Computed values

| compound | symmetry | case | measured | functional | remark | result |
|---|---|---|---|---|---|---|
| Gd2S3-type Y2O3 | Pnma | start: r²SCAN | Y2O3 (Ia-3): optical gap 5.61 eV (polycrystal, Tauc analysis of the UV absorption edge) | G0W0 from r2SCAN | - | least direct gap by G0W0 from r2SCAN 4.82 eV; excess of the least direct gap over the band gap by G0W0 from r2SCAN 0.00 eV |
| Rh7ReSe36Cl24 | P1 | - | - | r2SCAN+rVV10 | the magnetic order is undecided | largest atomic moment 1.12 μB; magnetisation 0.01 T; lead of parallel spins over the best other order 0.0 meV per magnetic atom |
| LiPd6Zn2 | P42/mnm | - | - | r2SCAN | - | shear modulus 52 GPa; Young's modulus 140 GPa |
| Li2ZnSnS4 | I-4 | - | - | r2SCAN | - | volume 21.3 Å³/atom |